Benchmark for V3Rh (Pm-3n)

### Lattice constant a
| source | value | notes |
|---|---|---|
| PBE | 4.774 Å | calculated |
| PBEsol | 4.719 Å | calculated |
| r2SCAN | 4.752 Å | calculated |
| experiment | 4.779 Å | A15 |
| experiment | 4.784 Å | A15 |

### Volume
| source | value | notes |
|---|---|---|
| PBEsol | 13.13 Å³/atom | calculated |
| OFR2 | 13.23 Å³/atom | calculated |
| LDA | 12.83 Å³/atom | calculated |
| PBE | 13.6 Å³/atom | calculated |
| WC | 13.25 Å³/atom | calculated |
| PET-OMat-S (machine-learned potential) | 13.63 Å³/atom | calculated |
| r2SCAN | 13.37 Å³/atom | calculated |
| PET-MAD-S 1.6 (machine-learned potential) | 13.36 Å³/atom | calculated |
| mBEEF | 13.27 Å³/atom | calculated |
| LAK | 13.9 Å³/atom | calculated |
| MACE-MPA-0 (machine-learned potential) | 13.41 Å³/atom | calculated |
| SevenNet-0 (machine-learned potential) | 13.65 Å³/atom | calculated |
| HSE06 | 13.15 Å³/atom | calculated |
| experiment | 13.54 Å³/atom | diffraction |

### Band gap
| source | value | notes |
|---|---|---|
| r2SCAN | 0.00 eV | calculated |
| LDA | 0.00 eV | calculated |
| WC | 0.00 eV | calculated |
| optB86b-vdW | 0.00 eV | calculated |
| HSE06 | 0.00 eV | calculated |
| PBEsol | 0.00 eV | calculated |
| OFR2 | 0.00 eV | calculated |
| LAK | 0.00 eV | calculated |
| RPBE | 0.00 eV | calculated |
| PBE | 0.00 eV | calculated |
| mBEEF | 0.00 eV | calculated |
| BLYP | 0.00 eV | calculated |
| vdW-DF-C09 | 0.00 eV | calculated |
| SCAN | 0.00 eV | calculated |
| experiment | 0 eV | A15, a metal, no gap |

### Superconducting temperature
| source | value | notes |
|---|---|---|
| r2SCAN | 0 K | calculated |
| experiment | 0.38 K | A15 |